SCAN gives Pb2TeS (Imma) (on the lattice of In2TeS) a near-Fermi-level density of states (DOS, window half-width ≈ 0.2 eV) of 0.225 states/eV per atom.

Measurements on unstrained PbS0.5Se0.5 (alloy, Fm-3m) find a band gap of 0.33 eV (300 K). PBEsol gives Pb<sub>2</sub>SSe (R-3m) (+0.5% (0001) biaxial strain) (remark: doubtful: the gap is so narrow that the bands may be crossed or inverted) a calculated energy band gap of 0.14 eV.

MACE-MPA-0 (machine-learned potential) gives La<sub>3</sub>AlO<sub>6</sub> (P3m1) a mean atomic volume of 14.7 A^3/atom.

Measurements on InSe (γ (3R), R3m) find a highest zone-centre phonon of 225 cm⁻¹ (single crystal, A1 nonpolar mode, Raman scattering). PET-OMAD-S (machine-learned potential) predicts that InSe (I4/mcm) (remark: without LO-TO splitting) has a highest Γ-point phonon frequency of 230 cm-1.

PBE+D3(BJ) gives Sn5MgO6 (Pm) a hole eff. mass (directional harmonic avg.) of 0.995 m0.

PET-MAD-S 1.6 (machine-learned potential) gives Zr3Hf2Se10 (I4/mmm) (at 1.5 GPa) a mean atomic volume of 23.2 A^3/atom.

HSEsol predicts that Na<sub>2</sub>LiFeF<sub>6</sub> (P-3m1) has a calculated energy band gap of 4.84 eV.

PBEsol gives Co5Pt3Pd2 (P2/m) (spins alternating (010) planes) a mean atomic volume of 12.8 A^3/atom.

LDA predicts that Ti<sub>2</sub>Sn<sub>3</sub>S<sub>5</sub>Se<sub>5</sub> (P3m1) has a mean atomic volume of 21.8 A^3/atom.

r2SCAN gives Pt<sub>3</sub>Ni<sub>4</sub>Ge<sub>3</sub>Si (P3m1) (+0.8% (0001) biaxial strain) a calculated energy band gap of 0.00 eV.

Measurements on Zn0.6Mg0.4O (alloy, wurtzite, P63mc) find an optical gap of 4.35 eV (film, 298 K, approximate, excitonic absorption edge, barrier layers, optical transmittance). PBEsol gives Mg<sub>2</sub>Zn<sub>3</sub>O<sub>5</sub> (R3m) (-3% (10-10) biaxial strain) a calculated lowest direct bandgap of 1.245 eV.

When AlSb (F-43m) is measured, the volume is 28.86 Å³/atom (diffraction). optB88-vdW predicts that zinc-blende AlSb has a mean atomic volume of 30.3 A^3/atom.

PET-MAD-S 1.6+D3(BJ) (machine-learned potential) predicts that Ga<sub>4</sub>AlSb<sub>5</sub> (I-4) has a bulk modulus of 52 GPa.

PBEsol predicts that RuRh (C2) (at 8 GPa) has a mean atomic volume of 13.1 A^3/atom.

r2SCAN gives CoSnAs6O18 (P1) a net spin moment of 0.12 μ_B/atom.

LDA gives AuGaGeSe4 (I-4) (+2.25% shear strain between [001] and [100]) a calculated lowest direct bandgap of 0.402 eV.

LDA gives Y<sub>2</sub>InGaO<sub>6</sub> (R3) a m<sub>e</sub>* of 0.35 m0.

PBE gives Al3B3N5As (Amm2) a mean atomic volume of 11.9 A^3/atom.

LDA gives hexagonal GeSb4Te7 (P-3m1) (+1% uniaxial strain along [0001], other dimensions held) a strain-induced change in total energy of 0.543 meV per atom and a uniaxial normal stress (compression negative) of 0.577 GPa.

PBEsol gives HgCd3S3Se (P3m1) a hole eff. mass (directional harmonic avg.) of 0.137 m0.

r2SCAN gives Pb<sub>2</sub>ZrTiO<sub>6</sub> (Pmm2) (remark: doubtful) a m<sub>e</sub>* of 1.12 m0.

Experimentally, unstrained LiNbO2 (P63/mmc) has a = 2.921, c = 10.459 Å (diffraction). PBE predicts that lithium niobite (LiNbO<sub>2</sub>) (+0.5% (0001) biaxial strain) has a cell parameter a of 2.934 angstrom, a unit cell dimension c of 10.50 angstrom, a mass density of 5.593 g/cm³, an average distance from each atom to its closest neighbor of 2.140 angstrom, a distance from oxygen to the closest atom in its first coordination shell of 2.136 angstrom and a first-shell O bond distance (max.) of 2.150 angstrom.

PBEsol gives Sr<sub>2</sub>CaTi<sub>3</sub>O<sub>9</sub> (P4/mmm) (at p = 6 GPa) a mean atomic volume of 11.3 A^3/atom.

SevenNet-0 (machine-learned potential) gives W<sub>3</sub>TaGeSi<sub>7</sub> (Imm2) a mean atomic volume of 14.2 A^3/atom.